At the PBE level, MoNb2N3 in P-3m1 shows a N(E) within ~0.2 eV of EF of 0.550 states/eV per atom.
According to SevenNet-0 (machine-learned potential), Sn4Cu3Ni5 in P3m1 (remark: doubtful: it relaxed to a cell whose proportions differ from the given one's by over 8%) has an average volume per atom of 15.2 Å³/atom.
According to MACE-MPA-0 (machine-learned potential), normal spinel Al2MgO4 has a wavenumber of the lowest-lying optical phonon at the Brillouin zone centre (negative if imaginary) of 243.7 1/cm.
At the r2SCAN level, BiZn in Pbca (+1.5% isotropic strain within the (001) plane) shows a N(E) within ~0.4 eV of EF of 0.099 states/eV per atom.
According to r2SCAN, Ga3Fe in P42/mnm has a unit cell dimension a of 6.186 Å, a cell length c of 6.489 Å, a crystallographic density Dx of 7.090 g/cm3, an average distance from each atom to its closest neighbor of 2.352 Å, a shortest Fe–X distance (X in the first shell) of 2.333 Å and a longest Fe–neighbour distance in the first coordination sphere of 2.747 Å. As measured, it has a = 6.263, c = 6.555 Å (diffraction).
At the LDA level, TiSiO4 in P-6m2 (+2% uniaxial strain along [1-100]) shows a unit cell dimension a of 5.622 Å, a cell length c of 8.962 Å, a crystallographic density Dx of 1.924 g/cm3, an average distance from each atom to its closest neighbor of 1.654 Å, a shortest Ti–X distance (X in the first shell) of 1.784 Å and a longest Ti–neighbour distance in the first coordination sphere of 1.796 Å.
According to PBEsol, GeSiCSn in Pmn21 has a unit cell dimension a of 3.729 Å, a cell length b of 7.398 Å, a cell length c of 5.273 Å, a crystallographic density Dx of 5.284 g/cm3, an average distance from each atom to its closest neighbor of 2.079 Å and a shortest C–X distance (X in the first shell) of 1.879 Å.
At the PBE level, Ru3Mn in P2/m (using the MnFe3 cell parameters) shows an average distance from each atom to its closest neighbor of 2.379 Å and a mean distance between the ruthenium site and the 8 closest atoms of 2.474 Å.